DFT results

manganese mononitride (MnN) in P63mc, (0001) plane strained biaxially by +2% by DFT-PBEsol → V/N 10 Å^3/atom
V2WMoS8 in Pmm2, +1.5% biaxial strain in the (010) plane by PBE+D3(BJ) → V/N 17 Å^3/atom
indium monoselenide (InSe) in I4/mcm by DFT (LDA) → V/N 25 Å^3/atom
Ti3HfO8 in Cmmm, (010) plane strained biaxially by +1.5% by DFT-PBE → V/N 11 Å^3/atom
TaGe in P63/mmc, at 4 GPa, started as wurtzite by DFT-PBE → V/N 22 Å^3/atom
Ga4SbN3 in P-43m by SCAN → V/N 15 Å^3/atom
PbInNi6 in Pmm2 by DFT-PBE → V/N 13 Å^3/atom
Al2PAs in P3m1 by PET-OMat-S+D3(BJ) (machine-learned potential) → V/N 21 Å^3/atom
rock-salt scandium nitride in Fm-3m, (001) plane strained biaxially by +1.2% by LAK → V/N 12 Å^3/atom [experiment: unstrained ScN (Fm-3m): volume 10.94 Å³/atom (diffraction)]
ReMoS4 in P-6m2, at a pressure of 1 GPa by rev-vdW-DF2 → V/N 17 Å^3/atom
ZnMgO2 in Cm by rigid-ion Morse (force field) → V/N 12 Å^3/atom
T1-phase NaNbO3 in Cmcm by SevenNet-0 (machine-learned potential) → V/N 12 Å^3/atom [experiment: NaNbO3 (Pbcm): volume 11.92 Å³/atom (diffraction)]
InCe2O2 in I4/mmm by DFT-PBEsol → V/N 20 Å^3/atom
AlGaSc2O6 in Cm, at a pressure of 5 GPa by DFT-PBE → V/N 11 Å^3/atom
Al3Ga3P4As2 in Pmm2 by PET-OMat-S (machine-learned potential) → V/N 22 Å^3/atom
Ruddlesden-Popper ZrBa2O4 in I4/mmm by PW91 → V/N 17 Å^3/atom [experiment: volume 17.16 Å³/atom (diffraction)]